Computed values

HSE06 predicts that AlLaAg2 (space group R-3m) has a θ_D from the mean sound velocity of 222.8 K. PET-OMAD-S+D3(BJ) (machine-learned potential) gives Ga5AsSb4 (space group Imm2) a θ_D from the mean sound velocity of 251.5 K. PET-MAD-S 1.6 (machine-learned potential) predicts that Ga5PAs4 (space group Imm2) has a θ_D from the mean sound velocity of 337.4 K. PBEsol predicts that orthorhombic AuPtIrHf (space group Pmmm) has a θ_D from the mean sound velocity of 316.9 K. PBEsol gives orthorhombic ZnCo₂ZrHf (space group Imm2) a θ_D from the mean sound velocity of 300.2 K. PET-OMat-S (machine-learned potential) predicts that Na2Mg2SbAs (space group P4mm) (1 + 1 superlattice) has a θ_D from the mean sound velocity of 263.1 K. HSE06 gives orthorhombic Mo₆TaTi (space group Amm2) a θ_D from the mean sound velocity of 403.4 K. PBEsol gives tetragonal HfGeO₄ (space group P-42₁m) a θ_D from the mean sound velocity of 563.8 K. PBEsol predicts that NaCd2AlS4 (space group I-42m) has a θ_D from the mean sound velocity of 243.3 K. PBEsol gives MgCd2ZnTe4 (space group P-42m) a θ_D from the mean sound velocity of 177.3 K. rigid-ion Morse (force field) gives monoclinic Sn₃Sr₂O₈ (space group C2/m) a θ_D from the mean sound velocity of 364.4 K. PBEsol predicts that tetragonal ZnCs₂SiTe₄ (space group I-42m) has a θ_D from the mean sound velocity of 136.0 K. r²SCAN predicts that monoclinic MoAs₂ (space group C2/m) (started as C2/m) has a θ_D from the mean sound velocity of 442.6 K. PBEsol predicts that rhombohedral AlPd₂Y (space group R-3m) has a θ_D from the mean sound velocity of 287.1 K. PBEsol predicts that hexagonal Mg₃BN₃ (space group P6₃/m) has a θ_D from the mean sound velocity of 850.9 K. r²SCAN predicts that orthorhombic BiAl₂SbO₈ (space group Cmmm) has a θ_D from the mean sound velocity of 634.9 K. SG4 predicts that HfNbFe (space group Imma) has a θ_D from the mean sound velocity of 322.2 K. PBEsol predicts that rhombohedral Cu₂NiCa (space group R3m) has a θ_D from the mean sound velocity of 318.6 K. r²SCAN gives monoclinic Mg₄S₂SeTe (space group Cm) a θ_D from the mean sound velocity of 274.1 K. PBEsol gives CuGeF6 (space group P-1) a θ_D from the mean sound velocity of 356.2 K. SevenNet-l3i5 (machine-learned potential) gives triclinic AuNaHPS₄ (space group P1) a θ_D from the mean sound velocity of 114.6 K. HSE06 predicts that TiVN (space group P3m1) has a θ_D from the mean sound velocity of 686.8 K. PET-MAD-S 1.6 (machine-learned potential) predicts that Ra2ZrTiO6 (space group Fm-3m) has a θ_D from the mean sound velocity of 461.2 K. PBEsol predicts that monoclinic In₃BAs₃Sb (space group Pm) has a θ_D from the mean sound velocity of 212.1 K. PBEsol gives orthorhombic Al₂AuPt₂Zr₃Mg (space group Amm2) a θ_D from the mean sound velocity of 319.6 K. MACE-MPA-0 (machine-learned potential) gives In3AlN2Sb2 (space group Pm) a θ_D from the mean sound velocity of 211.9 K. SevenNet-l3i5+D3(BJ) (machine-learned potential) gives rhombohedral GaYSc₆O₁₂ (space group R-3) a θ_D from the mean sound velocity of 586.3 K. PBEsol gives rhombohedral AlYLa₂O₆ (space group R-3) a θ_D from the mean sound velocity of 403.2 K. PET-OMat-S (machine-learned potential) predicts that MgZnSe2 (space group Cm) has a θ_D from the mean sound velocity of 256.1 K. PBEsol gives cubic GaAgCa₂ (space group Fm-3m) a θ_D from the mean sound velocity of 258.4 K. PBEsol gives SrSnSe2 (space group P4/mmm) a θ_D from the mean sound velocity of 240.0 K. PBEsol gives HfTaNb (space group I4mm) a θ_D from the mean sound velocity of 240.6 K. In the lab, HfTaNb (alloy, Im-3m) shows a Debye temperature of 189 K (calorimetric, relaxation calorimetry).